Computed values

Q: What does DFT (r2SCAN) give for Sc2Fe3RuC2P2 in Cm?
A: The volume is 12.1 Å³ per atom.

Q: What does DFT (r2SCAN) give for MgZnScAs2 in P3m1?
A: The volume is 19.8 Å³ per atom.

Q: What does DFT (r2SCAN) give for ordered Sn0.4Ge0.6Se0.4Te0.6 in R3m?
A: The volume is 28.1 Å³ per atom.

Q: What does MACE-MPA-0 (machine-learned potential) give for La2Fe2Al2C in C2/m (remark: doubtful: it relaxed to a cell whose proportions differ from the given one's by over 8%)?
A: The volume is 18.5 Å³ per atom.

Q: What does DFT (r2SCAN) give for ordered PtSe0.125S0.875 in P1?
A: The volume is 17.5 Å³ per atom.

Task: estimate the DFT (r2SCAN) result for Ag3InP2O8 in C2/m.
Answer: volume 12.7 Å³ per atom

Task: estimate the DFT-PBEsol result for ScMn2Ga4 in I4/mmm.
Answer: volume 14.6 Å³ per atom

Task: estimate the DFT-PBEsol result for SrV2O6 in C2/m.
Answer: volume 12.9 Å³ per atom
Measurements on SrV2O6 (Pnma) find a volume of 12.49 Å³/atom (diffraction).

Task: estimate the DFT-PBEsol result for Nb3VMo2Al2 in C2.
Answer: volume 15.7 Å³ per atom

Q: What does MACE-MPA-0 (machine-learned potential) give for CoIn2 in I4/mcm?
A: The volume is 18.9 Å³ per atom.
When CoIn2 (Fddd) is measured, the volume is 18.46 Å³/atom (diffraction).

Q: What does DFT (r2SCAN) give for ordered Ti2Pt2Al0.5In0.5Sb in I-4?
A: The volume is 19.3 Å³ per atom.

Task: estimate the MACE-MPA-0+D3(BJ) (machine-learned potential) result for GaAl2Te3 in C2/m.
Answer: volume 30.6 Å³ per atom

Task: estimate the SevenNet-l3i5 (machine-learned potential) result for RhNi3Si2 in Pmc21.
Answer: volume 11.8 Å³ per atom

Task: estimate the SevenNet-0 (machine-learned potential) result for ordered Cs0.5K0.5IO3 in Pm.
Answer: volume 20.4 Å³ per atom

Q: What does DFT (r2SCAN) give for TaRu2RhAl2 in P4mm?
A: The volume is 14.3 Å³ per atom.

Q: What does rigid-ion Morse (force field) give for ordered Sn0.5Si0.5O2 in Cmmm?
A: The volume is 10.1 Å³ per atom.

Q: What does PET-MAD-S 1.6 (machine-learned potential) give for ordered RbAuSe0.5Te0.5 in Amm2?
A: The volume is 36.2 Å³ per atom.

Task: estimate the MACE-MPA-0 (machine-learned potential) result for Co2RhAg2Al5 in Amm2 (remark: doubtful: it relaxed to a cell whose proportions differ from the given one's by over 8%).
Answer: volume 14.2 Å³ per atom

Q: What does DFT-PBEsol give for KNO2 in P21/c?
A: The volume is 18.0 Å³ per atom.
Measurements on KNO2 (Cm) find a volume of 18.41 Å³/atom (diffraction).

Q: What does OFR2 give for CuGaSe2 in I-42m?
A: The volume is 23.2 Å³ per atom.
In experiments on CuGaSe2 (I-42d), the volume is 21.76 Å³/atom (293 K, diffraction).

Q: What does DFT (LDA) give for Na2CdSiSe4 in I-42m?
A: The volume is 22.1 Å³ per atom.

Task: estimate the DFT-PBEsol result for La2Fe3 in P-3m1.
Answer: volume 22.3 Å³ per atom

Task: estimate the MEAM (force field) result for CoMn in Pm-3m.
Answer: volume 11.4 Å³ per atom

Task: estimate the DFT-PBEsol result for Pb3SnTe2Se2 in C2/m.
Answer: volume 30.3 Å³ per atom

Q: What does hybrid DFT (HSE06) give for WCr5 in P-1?
A: The volume is 12.0 Å³ per atom.

Task: estimate the SevenNet-0 (machine-learned potential) result for MgTlO6I in P312.
Answer: volume 12.6 Å³ per atom

Task: estimate the PET-MAD-S 1.6 (machine-learned potential) result for ordered Sc2Te0.25S0.75 in I4mm.
Answer: volume 22.0 Å³ per atom

Q: What does PET-MAD-S 1.6 (machine-learned potential) give for ordered Ta2.5Nb0.5S4 in Pm?
A: The volume is 19.2 Å³ per atom.

Q: What does hybrid DFT (HSE06) give for LaNiRuGe2 in F222?
A: The volume is 17.9 Å³ per atom.

Task: estimate the DFT (r2SCAN) result for ordered Ba0.5Sr2.5Ti2O7 in Cmmm.
Answer: volume 13.2 Å³ per atom

Q: What does DFT (r2SCAN) give for LaScO3 in R-3?
A: The volume is 14.4 Å³ per atom.
In the lab, LaScO3 (Pnma) shows a volume of 13.31 Å³/atom (diffraction).

Q: What does r2SCAN+rVV10 give for ScGeSe in P4/nmm?
A: The volume is 19.4 Å³ per atom.